At the PBEsol level, ordered Bi2Se0.5Te2.5(010) (space group #12) (4.3 Å film) shows a computed minimum direct energy gap of 0.317 eV. According to r2SCAN, V_Sc⁰ (3-fold site) in Sc4SeS2 (space group #166) (28-atom cell) has an average outward displacement of the defect's nearest neighbors of -0.006 Å and a displacement d_max of the most displaced host atom of 0.113 Å. According to r2SCAN, the (100) surface of Cu2GeS3 (space group Imm2) (9.4 Å film) has a computed minimum direct energy gap of 0.411 eV. When bulk Cu2GeS3 (Cc) is measured, the band gap is 1.59 eV (exciton photoluminescence). At the HSE06 level, V_W⁰ (site 3 of 4) in ordered WSe1.5Te0.5 (space group #156) (36-atom cell) (remark: doubtful: the moment doesn't fit the electron count, so bands are partly filled on this k-mesh) shows a computed highest occupied to lowest unoccupied eigenvalue gap of 0.000 eV, a net spin magnetic moment per cell of 1 μ_B and a maximum local spin moment of 0.236 μ_B.